First-principles data

Q: What does PBEsol give for Hf4C2SbP (P-6m2)?
A: The formation energy from the elements is -1.0 eV per atom.

Task: estimate the PBEsol result for AgNi2Sn (P4/mmm).
Answer: DOS within ~0.2 eV of E_F 0.659 states/eV per atom, Fermi-surface average of v_F 3.619 10⁵ m/s, G_H 45.32 GPa, VRH Young's modulus 124.0 GPa, elastic stiffness constant C11 236.4 GPa and elastic stiffness constant C12 86.67 GPa

Task: estimate the r2SCAN result for InAl2BAs4 (P3m1) (on the lattice of InAl2BP4).
Answer: average nearest-neighbor distance ⟨d_NN⟩ 2.265 angstrom and avg. 1NN shell distance (As site) 2.312 angstrom

Q: What does PET-MAD-S 1.6 (machine-learned potential) give for aluminum orthovanadate (F-43m)?
A: The G_H is 22.99 GPa, the VRH Young's modulus is 63.90 GPa, the elastic stiffness constant C11 is 115.3 GPa, the elastic stiffness constant C12 is 87.29 GPa, the elastic stiffness constant C44 is 32.03 GPa and the Poisson's ratio (Hill) is 0.390.

Task: estimate the optB86b-vdW result for BeCd2O3 (Imm2).
Answer: computed E_gap 0.5 eV

Q: What does PBEsol give for Ca2HfZrAs4 (P2/m) (on the lattice of Ca2HfZrP4)?
A: The DOS within ~0.2 eV of E_F is 0.158 states/eV per atom.

Experimentally, unstrained MgGeO3 (R-3) has a highest zone-centre phonon of 719 cm⁻¹ (powder, 293 K, Raman spectroscopy).
Task: estimate the HSE06+D3 result for magnesium metagermanate (P21/m) (+3.6% biaxial strain in the (001) plane, other dimensions held) (remark: without LO-TO splitting).
Answer: highest phonon wavenumber at q = 0 (without LO–TO splitting) 835 cm^-1

Q: What does GW (G0W0 from HSE06) give for MgSc2GeO6 (R-3) (on the lattice of MgY2GeO6)?
A: The computed minimum direct energy gap is 6.998 eV.

Q: What does SOGGA give for Ta3Mo3Al2C4 (P-3m1)?
A: The volume is 13 Å³/atom.

Q: What does PET-OMAD-S+D3(BJ) (machine-learned potential) give for KLiBe2P2 (P-3m1)?
A: The formation energy from the elements is -0.5 eV per atom.

Task: estimate the PET-OMat-S (machine-learned potential) result for Ba2ZnCd (P4/mmm).
Answer: bulk modulus K 21 GPa

Q: What does r2SCAN give for Sc3ZrAs2 (P-4m2)?
A: The electrical resistivity at 300 K is 49 uOhm cm.

Task: estimate the LDA result for kesterite BeCu2SnS4.
Answer: computed E_gap 0.6 eV

Task: estimate the r²SCAN+rVV10 result for TaNiGa (P-6m2).
Answer: DOS within ~0.2 eV of E_F 0.724 states/eV per atom and Fermi-surface average of v_F 2.960 10⁵ m/s

Q: What does PBEsol+SOC give for Mg5PdIn (P4/mmm)?
A: The DOS within ~0.2 eV of E_F is 0.336 states/eV per atom.

Task: estimate the HSEsol result for VReP2 (P-3m1).
Answer: volume 13 Å³/atom